Q: What does r²SCAN give for the (11-20) facet of MgHgSe2 (space group R3m, #160) (slab thickness = 10.7 Å)?
A: The average distance from each atom to its closest neighbor is 2.563 Å, the vertical distance between the film's topmost and bottommost nuclei is 9.178 Å and the separation of the closest pair of atoms is 2.509 Å.

Q: What does GGA-PBE give for the (001) facet of orthorhombic FeB4 (slab thickness = 9.0 Å) (remark: doubtful)?
A: The work function φ is 5.38 eV.

Q: What does GGA-PBEsol give for a sheet of Mo3Se2S4?
A: The IP is 5.74 eV.

Task: estimate the PBE+D3(BJ) result for Al substituting for Ge (site 2 of 2) in Ge3N4 (space group P31c) (1 in 12) (remark: doubtful).
Answer: net spin magnetisation per cell 0.000 Bohr magnetons and largest on-site spin moment 0.000 Bohr magnetons

Task: estimate the LDA result for PbSe (space group Cmcm, #63).
Answer: calculated maximum gap around the Fermi energy 0.743 eV and calculated energy gap between occupied and unoccupied states 0.743 eV
Experimentally, PbSe (Fm-3m) has a band gap of 0.27 eV (powder, diffuse reflectance).

Q: What does HSE03 give for a two-dimensional (2D) nanosheet of W2MoTe3Se3 (remark: doubtful)?
A: The IP is 5.29 eV.

Task: estimate the GGA-PBEsol result for the (0001) facet of Li2MnO2 (space group P-3m1, #164) (slab thickness = 10.5 Å).
Answer: surface energy 0.47 J m-2

Task: estimate the GGA-PBEsol result for a neutral Cu interstitial in ceria (CeO2) (space group Fm-3m) (24-atom cell).
Answer: largest displacement of a host atom 0.064 Å

Q: What does GGA-PBEsol give for InGa3As2Sb2 (space group Cm, #8)?
A: The average nearest-neighbor distance around As (CN = 4) is 2.538 Å.

Q: What does GGA-PBE give for Ti2O3 (space group R-3c, #167) (remark: doubtful)?
A: The mean density of states in a window of roughly ±0.2 eV centred on EF is 0.385 states/eV per atom.

Task: estimate the GGA-PBE result for the (10-10) surface of TaNb2N3 (space group P-62m) (8.9 Å film).
Answer: mean density of states in a window of roughly ±0.2 eV centred on EF 0.379 states/eV per atom

Task: estimate the GGA-PBE result for the (110) surface of B2 CoAl (space group Pm-3m) (10.1 Å film).
Answer: surface energy 2.15 J m-2

Task: estimate the MACE-MPA-0+D3(BJ) (machine-learned potential) result for Hf3Ti3N4O6 (space group Amm2, #38).
Answer: isotropic shear modulus μ (Hill approximation) 70.55 GPa, Young's modulus (Voigt–Reuss–Hill average) 185.5 GPa and Poisson's ratio (Voigt–Reuss–Hill average) 0.314

Q: What does LAK give for the (001) facet of SnGe2O6 (space group C2/c, #15) (slab thickness = 5.3 Å)?
A: The IP is 7.13 eV.

Task: estimate the GGA-PBEsol result for the (010) facet of SnGeSb2Se2Te3 (space group Cm, #8) (slab thickness = 11.8 Å).
Answer: average distance from each atom to its closest neighbor 2.712 Å, vertical distance between the film's topmost and bottommost nuclei 9.641 Å and separation of the closest pair of atoms 2.571 Å

Task: estimate the PBEsol+D3(BJ) result for the (001) facet of α-MgH2 (slab thickness = 13.5 Å).
Answer: calculated direct band gap 3.851 eV

Q: What does optB86b-vdW give for the (11-20) facet of Cd2MgS3 (space group P3m1, #156) (slab thickness = 6.1 Å)?
A: The IP is 6.11 eV.

Task: estimate the PBE+D3(BJ) result for InGaAl2O6 (space group Cm).
Answer: calculated maximum gap around the Fermi energy 2.383 eV and calculated energy gap between occupied and unoccupied states 2.383 eV

Task: estimate the GGA-PBEsol result for a neutral V(Ge) center in W2Si3Ge (space group Amm2, #38) (36-atom host supercell).
Answer: mean density of states in a window of roughly ±0.4 eV centred on EF 0.302 states/eV per atom

Q: What does PBE0@PBE give for a sheet of 1T-SnSe2 (space group P-3m1) (5 layers)?
A: The calculated energy band gap is 1.79 eV.
Experimentally, bulk SnSe2 (P-3m1) has a band gap of 1.2 eV (300 K, optical absorption).

Task: estimate the GGA-PBEsol result for the (110) facet of fcc Al (slab thickness = 7.1 Å).
Answer: mean density of states in a window of roughly ±0.2 eV centred on EF 0.400 states/eV per atom

Task: estimate the PBE+D4 result for the (10-11) facet of Au4Ag (space group R-3m, #166) (slab thickness = 10.1 Å) (remark: doubtful: it includes the strain energy of another functional's geometry).
Answer: surface energy 1.48 J m-2

Task: estimate the SCAN result for Ti3TaNb2C6 (space group P2/m, #10).
Answer: mean density of states in a window of roughly ±0.4 eV centred on EF 0.280 states/eV per atom

Task: estimate the PBE0@PBE result for MgS (space group P6_3mc, #186).
Answer: calculated energy band gap 5.22 eV

Task: estimate the GGA-PBE result for the (11-20) facet of InGaAlP3 (space group P3m1, #156) (slab thickness = 5.9 Å) (remark: doubtful: it includes the strain energy of another functional's geometry).
Answer: surface energy 0.74 J m-2

Task: estimate the LDA result for a Zr(Al) center (next to 2 Br, 1 Cl and 1 P) in Al2PCl2Br (space group P2/m, #10) (1/8 substitution).
Answer: net spin magnetisation per cell 1 Bohr magnetons and largest on-site spin moment 0.800 Bohr magnetons

Q: What does GGA-PBE give for the (110) facet of FeCoMnNi (space group P4mm, #99) (slab thickness = 8.2 Å)?
A: The work function φ is 4.68 eV.

Task: estimate the r²SCAN result for a two-dimensional (2D) nanosheet of WSSe (space group R3m, #160) (layer count 4) (remark: doubtful).
Answer: electron affinity χ 5.71 eV

Q: What does GGA-PBE give for CuAu-ordered InGaSb2 (space group P-4m2)?
A: The V/N is 33.2 Å^3/atom.

Task: estimate the GGA-PBEsol result for the (110) facet of BaCaSi4 (space group C222_1, #20) (slab thickness = 6.5 Å).
Answer: surface energy 0.76 J m-2

Task: estimate the HSE03 result for a two-dimensional (2D) nanosheet of SnSSe (space group P3m1, #156) (1-layer slab).
Answer: calculated energy band gap 1.46 eV
Experimentally, SnSSe (alloy, P-3m1) has a band gap of 1.59 eV (nanostructure, diffuse reflectance).

Q: What does rVV10 give for SnGeO2 (space group P4mm, #99)?
A: The density is 5.517 g cm⁻³, the average distance from each atom to its closest neighbor is 2.161 Å, the average nearest-neighbor distance around Sn (CN = 4) is 2.245 Å and the average nearest-neighbor distance around Ge (CN = 4) is 2.133 Å.